Pd4Cu3In in Im-3m was studied in DFT-r2SCAN, where its crystallographic density D_x equals 10.63 g/cm3, its energy above the lowest-energy combination of other phases equals 25 meV atom⁻¹, its atomisation energy per atom equals 4.09 eV per atom and its N(E_F) equals 0.19 per eV per atom.
Within rev-vdW-DF2, epsilon-H2Hf in No. 139 is found to have a crystallographic density D_x of 11.58 g/cm3, an energy above the lowest-energy combination of other phases of -54 meV atom⁻¹ and a N(E_F) of 0.16 per eV per atom. In experiments on it, the density is 11.4 g/cm³ (tetragonal, 298 K).
Within DFT-r2SCAN, orthorhombic rubidium tungsten molybdenum oxide (Rb2WMo2O10) in No. 19 is found to have a high-frequency dielectric constant ε_∞ of 3.39, a lowest zone-centre optical mode frequency of 35 cm⁻¹ and a wavenumber of the highest vibrational mode at the Brillouin zone center with TO–LO splitting of 996 cm⁻¹.
orthorhombic CLu2N2O4Si in No. 62 was studied in DFT-r2SCAN, where its crystallographic density D_x equals 5.74 g/cm3 and its atomisation energy per atom equals 6.69 eV per atom.
RbCaCl3 in Pm-3m was studied in r²SCAN+rVV10, where its crystallographic density D_x equals 2.54 g/cm3 and its atomisation energy per atom equals 4.02 eV per atom.
rhombohedral potassium lutetium telluride (KLuTe2) in No. 166 was studied in DFT-HSE06, where its computed VBM–CBM gap equals 2.00 eV.
Within DFT-HSE06, ThOS in P4/nmm is found to have a computed minimum direct band gap of 2.00 eV, a crystallographic density D_x of 8.80 g/cm3 and an energy above the lowest-energy combination of other phases of -107 meV atom⁻¹. In experiments on it, the band gap is 2.22 eV (single crystal, single-crystal optical absorption) and the density is 8.78 g/cm³ (tetragonal).
Within DFT-PBEsol, hexagonal intermetallic BaPd2Sn in No. 194 is found to have a 300 K nanowire resistivity for a square cross section 8 nm on a side of 18.0 uOhm cm.
Within GW (G₀W₀@r²SCAN), Hg2SO4 in P2/c (start: r²SCAN) is found to have a computed VBM–CBM gap of 3.94 eV.
tetragonal lithium platinum hydride (LiPtH2) in No. 123 was studied in DFT-r2SCAN, where its average volume per atom equals 8.8 Å^3/atom.
cubic intermetallic LiPdAl2 in No. 225 was studied in DFT-r2SCAN, where its lowest of the three principal plasma energies equals 7.27 eV, its planar-surface α_s equals 34 %, its LSPR quality factor −ε′/ε″ (λ = 800 nm) equals 4.03, its reflectivity R(λ = 800 nm) equals 89 %, its light transmittance τ_v of a layer of thickness 10 nm under daylight illumination equals 61 % and its ΔR between polarizations at 800 nm equals 0 points.
Zn2Ga7P9 in Imm2 was studied in DFT-r2SCAN, where its average volume per atom equals 20.1 Å^3/atom.